Computed values

AlSrSiH (P3m1, #156), (11-20)-oriented surface, film thickness 8.4 Å by HSEsol → computed smallest valence-to-conduction band gap at the same k-point 1.328 eV
FeTaZr2 (P4mm, #99) by DFT (PBEsol) → C12 89.18 GPa, C13 117.4 GPa, C33 153.1 GPa, C44 55.69 GPa, largest local spin magnetic moment μ_spin 0.852 μ_B, Poisson's ratio (Voigt–Reuss–Hill average) 0.352
BiHg5Te6 (P1, #1), large pair separation by DFT (PBEsol) → d_min(Bi–Bi) 6.265 angstrom
Y2Pd6B (R-3m), (10-11) surface, 9.7 Å film by r²SCAN+SOC (remark: doubtful) → electronic DOS in a window of about ±0.2 eV centered on the Fermi energy 0.318 states/eV per atom
Li4Cl3Br (Pm-3m, #221) by DFT (PBEsol) → lattice parameter a 5.172 angstrom
tetragonal LaVO4 (I41/amd), Se substituting for V, 1 in 8 by hybrid DFT (HSE06) → computed largest Eg near the Fermi energy 4.465 eV, computed E_LUMO − E_HOMO 0.000 eV [expt.: undoped LaVO4 (monoclinic monazite, P21/c): band gap = 3.4 eV (powder, 300 K, diffuse reflectance)]
CuCd2GaS4 (Cm), neutral Cu vacancy, 32-atom cell, from the pure elements by DFT (r2SCAN) → formation enthalpy 1.03 eV
Mo6CaS8 (R-3, #148) by DFT-LDA → electronic DOS in a window of about ±0.4 eV centered on the Fermi energy 0.540 states/eV per atom
Ga6Ti (P63/mmc, #194), neutral Ga antisite on the Ti site (GaTi), 28-atom supercell by DFT (r2SCAN) → mean radial displacement of the defect's first coordination shell (positive outward) 0.025 angstrom, maximum host-atom displacement 0.133 angstrom
Mo15Ta (Pm-3m, #221), substitutional Nb on the Mo site (NbMo) (site 2 of 4), on 1 of 30 sublattice sites by DFT (PBEsol) → electronic DOS in a window of about ±0.4 eV centered on the Fermi energy 0.571 states/eV per atom
Cd6K6OCl17 (C2, #5) by hybrid DFT (HSE06) → computed E_LUMO − E_HOMO 2.803 eV, largest local spin magnetic moment μ_spin 0.892 μ_B
NiCoIr2 (I-4m2, #119), (100)-oriented surface, film thickness 7.2 Å by BEEF-vdW → magnetization M 0.59 μB/atom
Pd4Au2Cu5 (C2/m), (100) surface, 6.4 Å film by DFT (r2SCAN) (remark: doubtful) → electronic DOS in a window of about ±0.2 eV centered on the Fermi energy 0.446 states/eV per atom
Ga8P3As5 (R3m, #160), neutral vacant As site (VAs) (site 3 of 5), 48-atom cell, chemical potentials of the pure elements by hybrid DFT (HSE06) (remark: doubtful: it includes the strain energy of another functional's geometry) → formation enthalpy 3.73 eV
MoTa3C2 (P3m1, #156), neutral vacant Ta site (VTa) (site 1 of 3), 24-atom cell, chemical potentials of the pure elements by DFT (r2SCAN) → formation enthalpy 4.91 eV
Cd5MgS2Te4 (P1, #1), neutral interstitial H atom (H_i), 24-atom supercell by DFT (r2SCAN) → maximum host-atom displacement 0.540 angstrom